## triclinic C11H6ClO3P in P-1, triclinic, at 3 GPa
r2SCAN+D3(BJ) results
length of lattice vector a: 6.486 angstrom
lattice parameter b: 8.034 angstrom
c-axis length: 9.546 angstrom
mass density: 1.990 g/cc
average distance from each atom to its closest neighbor: 1.245 angstrom
shortest O–neighbor distance in the first coordination shell: 1.201 angstrom

## CaPdGa2Ge in I4mm
DFT-r2SCAN results
length of lattice vector a: 4.103 angstrom
c-axis length: 11.34 angstrom
mass density: 6.237 g/cc
average distance from each atom to its closest neighbor: 2.634 angstrom

## monoclinic AgAl2Cu3Ga2Te8 in C2, monoclinic, +0.8% biaxial strain in the (001) plane
DFT-HSE06 results
length of lattice vector a: 8.647 angstrom
lattice parameter b: 12.53 angstrom
c-axis length: 8.504 angstrom
mass density: 5.454 g/cc
average distance from each atom to its closest neighbor: 2.627 angstrom
shortest Te–neighbor distance in the first coordination shell: 2.593 angstrom

## tetragonal In3N7Sc4 in I4/mmm, tetragonal
DFT-r2SCAN results
length of lattice vector a: 3.235 angstrom
c-axis length: 32.13 angstrom
mass density: 6.147 g/cc
average distance from each atom to its closest neighbor: 2.243 angstrom
shortest In–neighbor distance in the first coordination shell: 2.288 angstrom
distance from In to its farthest first-shell neighbor: 2.353 angstrom

## B2ClBr5 in Pm
HSE06+D3 results
length of lattice vector a: 6.583 angstrom
lattice parameter b: 7.195 angstrom
c-axis length: 6.609 angstrom
mass density: 2.789 g/cc
average distance from each atom to its closest neighbor: 1.853 angstrom
lattice parameter β (conventional cell): 119.7 deg

## YCr2Si2 in I4/mmm, +2% biaxial strain in the (001) plane
DFT-PBEsol results
length of lattice vector a: 3.936 angstrom
c-axis length: 10.43 angstrom
mass density: 5.121 g/cc
average distance from each atom to its closest neighbor: 2.538 angstrom
shortest Cr–neighbor distance in the first coordination shell: 2.413 angstrom
distance from Cr to its farthest first-shell neighbor: 2.413 angstrom

## tetragonal Al5Co4Mo in P4/mmm, tetragonal, -1.2% biaxial strain in the (001) plane
DFT-r2SCAN results
length of lattice vector a: 2.786 angstrom
c-axis length: 15.44 angstrom
mass density: 6.468 g/cc
average distance from each atom to its closest neighbor: 2.467 angstrom
shortest Co–neighbor distance in the first coordination shell: 2.425 angstrom
distance from Co to its farthest first-shell neighbor: 2.446 angstrom

## PbCdSn4S6 in P2/m, at 2 GPa
DFT-r2SCAN results
length of lattice vector a: 7.062 angstrom
lattice parameter b: 4.058 angstrom
c-axis length: 9.846 angstrom
mass density: 5.808 g/cc
average distance from each atom to its closest neighbor: 2.804 angstrom
shortest S–neighbor distance in the first coordination shell: 2.753 angstrom

## rhombohedral C3Ge3Si4 in R3m, rhombohedral, +1.5% uniaxial strain along [11-20]
DFT-r2SCAN results
length of lattice vector a: 3.441 angstrom
c-axis length: 43.88 angstrom
mass density: 4.021 g/cc
average distance from each atom to its closest neighbor: 1.991 angstrom
shortest Si–neighbor distance in the first coordination shell: 1.881 angstrom
distance from Si to its farthest first-shell neighbor: 2.394 angstrom

## orthorhombic Al2InN4Sc in Cmmm, orthorhombic, at 3 GPa
DFT-HSE06 results
length of lattice vector a: 6.114 angstrom
lattice parameter b: 8.654 angstrom
c-axis length: 3.079 angstrom
mass density: 5.500 g/cc
average distance from each atom to its closest neighbor: 2.153 angstrom
shortest Al–neighbor distance in the first coordination shell: 2.164 angstrom

## pentaerythritol (C5H12O4), at 8 GPa
HSE06+D3 results
length of lattice vector a: 5.776 angstrom
c-axis length: 7.544 angstrom
mass density: 1.796 g/cc
average distance from each atom to its closest neighbor: 1.071 angstrom
shortest O–neighbor distance in the first coordination shell: 0.993 angstrom
distance from O to its farthest first-shell neighbor: 0.993 angstrom
lab value: C5H12O4 (I-4) at ambient pressure: a = 6.087, c = 8.496 Å (15 K, diffraction)

## trigonal NbS5SeSn2 in P3m1, trigonal, -2.25% uniaxial strain along [11-20]
r2SCAN+rVV10 results
length of lattice vector a: 3.586 angstrom
c-axis length: 18.04 angstrom
mass density: 4.775 g/cc
average distance from each atom to its closest neighbor: 2.537 angstrom
shortest S–neighbor distance in the first coordination shell: 2.498 angstrom
distance from S to its farthest first-shell neighbor: 2.565 angstrom

## rhombohedral O2RbY in R-3m, rhombohedral
DFT-PBEsol results
length of lattice vector a: 3.462 angstrom
c-axis length: 19.34 angstrom
mass density: 5.121 g/cc
average distance from each atom to its closest neighbor: 2.447 angstrom
shortest O–neighbor distance in the first coordination shell: 2.299 angstrom
distance from O to its farthest first-shell neighbor: 2.299 angstrom
lab value: a = 3.48, c = 19.5 Å (α-NaFeO2 type)

## MgZnPt3Si in R3m
DFT-r2SCAN results
length of lattice vector a: 5.423 angstrom
c-axis length: 11.10 angstrom
mass density: 12.39 g/cc
average distance from each atom to its closest neighbor: 2.534 angstrom

## tetragonal Ca2O4Ti in P4122, tetragonal, +0.5% uniaxial strain along [001]
DFT-HSE06 results
length of lattice vector a: 6.553 angstrom
c-axis length: 8.846 angstrom
mass density: 3.357 g/cc
average distance from each atom to its closest neighbor: 2.036 angstrom
shortest Ca–neighbor distance in the first coordination shell: 2.228 angstrom
distance from Ca to its farthest first-shell neighbor: 2.367 angstrom

## monoclinic Ba3Ge4Ni2O14 in C2, monoclinic
PBE+U results
length of lattice vector a: 15.30 angstrom
lattice parameter b: 8.284 angstrom
c-axis length: 5.407 angstrom
lattice parameter β (conventional cell): 94.30 deg

## monoclinic Bi4SSeTe4 in P2/m, monoclinic
HSE06+D3 results
length of lattice vector a: 7.385 angstrom
lattice parameter b: 4.262 angstrom
c-axis length: 10.47 angstrom
mass density: 7.549 g/cc
average distance from each atom to its closest neighbor: 3.020 angstrom
lattice parameter β (conventional cell): 103.5 deg

## rhombohedral AlAs2B4Sb3 in R3m, rhombohedral
DFT-r2SCAN results
length of lattice vector a: 3.674 angstrom
c-axis length: 46.70 angstrom
mass density: 5.341 g/cc
average distance from each atom to its closest neighbor: 2.228 angstrom

## In4Al3NAs6 in R3m, +1.5% biaxial strain in the (0001) plane
DFT-r2SCAN results
length of lattice vector a: 4.138 angstrom
c-axis length: 69.66 angstrom
mass density: 4.841 g/cc
average distance from each atom to its closest neighbor: 2.446 angstrom
shortest As–neighbor distance in the first coordination shell: 2.438 angstrom
distance from As to its farthest first-shell neighbor: 2.658 angstrom

## tetragonal Ni5Pt4 in I4/mmm, tetragonal, +0.8% biaxial strain in the (001) plane
DFT-PBEsol results
length of lattice vector a: 7.867 angstrom
c-axis length: 3.680 angstrom
mass density: 15.66 g/cc
average distance from each atom to its closest neighbor: 2.537 angstrom
shortest Pt–neighbor distance in the first coordination shell: 2.518 angstrom
distance from Pt to its farthest first-shell neighbor: 2.830 angstrom

## orthorhombic Au3Pd4V in Fmmm, orthorhombic
DFT-r2SCAN results
length of lattice vector a: 5.687 angstrom
lattice parameter b: 5.692 angstrom
c-axis length: 15.61 angstrom
mass density: 14.03 g/cc
average distance from each atom to its closest neighbor: 2.767 angstrom
shortest V–neighbor distance in the first coordination shell: 2.741 angstrom

## monoclinic CoFeNiPt in P2/m, monoclinic, -1% biaxial strain in the (100) plane
DFT-PBEsol results
length of lattice vector a: 4.365 angstrom
lattice parameter b: 2.607 angstrom
c-axis length: 4.357 angstrom
mass density: 12.94 g/cc
average distance from each atom to its closest neighbor: 2.539 angstrom
shortest Co–neighbor distance in the first coordination shell: 2.539 angstrom

## triclinic C30H32N2O2 in P-1, triclinic, at 2 GPa
r2SCAN+D3(BJ) results
length of lattice vector a: 7.157 angstrom
c-axis length: 9.578 angstrom
mass density: 1.506 g/cc
average distance from each atom to its closest neighbor: 1.148 angstrom
shortest H–neighbor distance in the first coordination shell: 1.079 angstrom
distance from H to its farthest first-shell neighbor: 1.094 angstrom

## rhombohedral C6H18Cr2N12 in R-3, rhombohedral, at 2 GPa
r2SCAN+rVV10 results
length of lattice vector a: 10.78 angstrom
c-axis length: 10.40 angstrom
mass density: 1.724 g/cc
average distance from each atom to its closest neighbor: 1.120 angstrom
shortest Cr–neighbor distance in the first coordination shell: 2.028 angstrom
distance from Cr to its farthest first-shell neighbor: 2.073 angstrom

## BaAg2GeSSe3 in Cm, -2.25% uniaxial strain along [100]
DFT-HSE06 results
length of lattice vector a: 8.240 angstrom
lattice parameter b: 10.10 angstrom
c-axis length: 6.458 angstrom
mass density: 5.536 g/cc
average distance from each atom to its closest neighbor: 2.512 angstrom
shortest Ge–neighbor distance in the first coordination shell: 2.213 angstrom

## tetragonal SnTaTi2 in P42/mmc, tetragonal, -2% biaxial strain in the (001) plane
DFT-r2SCAN results
length of lattice vector a: 5.127 angstrom
c-axis length: 5.365 angstrom
mass density: 9.311 g/cc
average distance from each atom to its closest neighbor: 2.644 angstrom
shortest Ta–neighbor distance in the first coordination shell: 2.682 angstrom
distance from Ta to its farthest first-shell neighbor: 3.153 angstrom

## Fe4PtNi in Cmmm, -0.8% biaxial strain in the (001) plane
DFT-PBEsol results
length of lattice vector a: 3.523 angstrom
lattice parameter b: 11.14 angstrom
c-axis length: 3.613 angstrom
mass density: 11.17 g/cc
average distance from each atom to its closest neighbor: 2.523 angstrom
shortest Ni–neighbor distance in the first coordination shell: 2.523 angstrom

## tetragonal Ag5F4I in I4/m, tetragonal, +0.75% biaxial strain in the (001) plane
DFT-HSE06 results
length of lattice vector a: 8.158 angstrom
c-axis length: 5.454 angstrom
mass density: 6.791 g/cc
average distance from each atom to its closest neighbor: 2.371 angstrom
shortest I–neighbor distance in the first coordination shell: 2.727 angstrom
distance from I to its farthest first-shell neighbor: 2.836 angstrom

## Co2B in I4/mcm
DFT-PBEsol results
length of lattice vector a: 4.901 angstrom
c-axis length: 4.174 angstrom
mass density: 8.523 g/cc
average distance from each atom to its closest neighbor: 2.098 angstrom
shortest B–neighbor distance in the first coordination shell: 2.087 angstrom
distance from B to its farthest first-shell neighbor: 2.104 angstrom
lab value: a = 5.015, c = 4.22 Å (tetragonal), density 8100 kg/m³

## rhombohedral Ge2STe in R3m, rhombohedral, -1.5% biaxial strain in the (0001) plane
DFT-PBEsol results
length of lattice vector a: 3.910 angstrom
c-axis length: 20.02 angstrom
mass density: 5.731 g/cc
average distance from each atom to its closest neighbor: 2.682 angstrom
shortest Te–neighbor distance in the first coordination shell: 2.788 angstrom
distance from Te to its farthest first-shell neighbor: 3.047 angstrom

## Ru4CoNi3 in Imm2, at 5 GPa
DFT-PBEsol results
length of lattice vector a: 2.601 angstrom
lattice parameter b: 16.12 angstrom
c-axis length: 4.503 angstrom
mass density: 11.24 g/cc
average distance from each atom to its closest neighbor: 2.502 angstrom
shortest Ru–neighbor distance in the first coordination shell: 2.492 angstrom

## WOBr2I2 in P1
rev-vdW-DF2 results
length of lattice vector a: 7.000 angstrom
lattice parameter b: 7.014 angstrom
c-axis length: 7.596 angstrom
mass density: 5.910 g/cc
average distance from each atom to its closest neighbor: 2.363 angstrom